Simulation summary

| Crystal | Space group | Case | experimental value | Theory | Remark | Calculated lowest direct bandgap [eV] |
|---|---|---|---|---|---|---|
| MgZn4S5(11-20) | R3m, rhombohedral | 3.9 Å thick film | - | PBE | - | 3.076 |
| NaSbO2(001) | C2/c, monoclinic | 4.4 Å thick film | - | vdW-DF-cx | - | 2.608 |
| GaAl2P3(11-20) | P3m1, trigonal | 5.8 Å thick film | - | HSE06@PBE | - | 1.336 |
| ScTiCN(11-20) | R3m, rhombohedral | 6.2 Å thick film | - | PBE | doubtful: the gap is so narrow that the bands may be crossed or inverted | 0.288 |
| alpha-GeSe | - | ultrathin sheet, 3-layer slab | GeSe (Pnma): smallest direct gap 1.52 eV (nanostructure, 4 layers, diffuse reflectance) | HSE06@PBE | - | 1.405 |
| In2SeS | R3m, rhombohedral | ultrathin sheet, number of layers: 1 | - | HSE06@PBE | - | 2.588 |
| Sb4Se3Te3 | Pm, monoclinic | ultrathin sheet, 2-layer slab | - | PBE+D3(BJ) | - | 0.413 |
| Mg2Cd2HgS5 | R3m, rhombohedral | - | - | PBE+D3 | - | 1.169 |
| InGaAs2(010) | Cm, monoclinic | 8.3 Å thick film | Ga0.5In0.5As (alloy, F-43m): band gap 0.72 eV (polycrystal, 300 K, direct, n = 5e16 to 2.5e18 cm-3, photoconductivity) | r2SCAN+D3(BJ) | - | 1.370 |
| KInTe2 | I4/mcm, tetragonal | - | - | SCAN | - | 1.478 |
| GeSb2Te4 | R3m, rhombohedral | ultrathin sheet, number of layers: 1 | - | LDA | - | 0.579 |
| CdZnS2(11-20) | P3m1, trigonal | 4.0 Å thick film | - | LDA | - | 2.492 |
| Pb3Se2Te(010) | P21/m, monoclinic | 6.6 Å thick film | - | PBE | doubtful | 0.808 |
| HfMoO5(100) | Pmn21, orthorhombic | 3.8 Å thick film | - | PBE0@PBE | - | 5.203 |
| ZrTi3O8(010) | Cmmm, orthorhombic | 10.0 Å thick film | - | PBE0 | - | 3.762 |
| B1 CdS(001) | - | 10.8 Å thick film | bulk CdS (P63mc): band gap 2.58 eV (at 1.3 K) | LDA | doubtful: the gap is so narrow that the bands may be crossed or inverted | 1.533 |
| Ga5P2As3(100) | Imm2, orthorhombic | 7.9 Å thick film | bulk GaAs0.6P0.4 (alloy, F-43m): band gap 1.91 eV (300 K) | PBE | - | 1.126 |
| WSeTe | P63mc | - | - | HSE06@PBE | - | 1.687 |
| NbMoReS6 | Cm, monoclinic | ultrathin sheet, 3-layer slab | - | PBE | - | 1.101 |
| GaNO4(100) | I-4, tetragonal | 9.1 Å thick film | - | HSE06@PBE | - | 5.292 |
| In3PAs2 | C2221, orthorhombic | - | In3PAs2 (alloy, F-43m): band gap 0.7 eV (0 K, transmission edge and photoluminescence) | HSEsol | - | 0.686 |
| SnBiSbTe4 | R3m, rhombohedral | - | - | HSE06 | - | 0.510 |
| In6Se5S | Cm, monoclinic | - | - | r²SCAN | - | 0.886 |
| MoSnSi | P3212, trigonal | - | - | HSE03 | - | 0.748 |
| HInO2 | Pmn21, orthorhombic | - | optical gap 3.7 eV (at an unstated temperature, by diffuse reflectance, on a powder) | PBE0@PBE | - | 4.210 |
| beta-Ge3N4(0001) | - | 4.6 Å thick film | - | HSE06@PBE | - | 1.597 |
| In2BAs3(100) | Imm2, orthorhombic | 7.8 Å thick film | - | PW91 | - | 0.723 |
| SrBi2O4 | C2/m, monoclinic | - | - | PBE+D3(BJ) | - | 2.558 |
| HfZrS4 | P2/m, monoclinic | ultrathin sheet, 2-layer slab | - | PBE0+D3(BJ) | - | 2.531 |
| In2TeSe | Cm, monoclinic | ultrathin sheet, 2-layer slab | - | LDA | - | 0.875 |
| In2AlSb2As(010) | Imm2, orthorhombic | 13.3 Å thick film | - | PBE | - | 0.552 |
| cubic InN(110) | - | 10.6 Å thick film | bulk InN (zincblende, F-43m): band gap 0.61 eV (direct) | r²SCAN | - | 0.591 |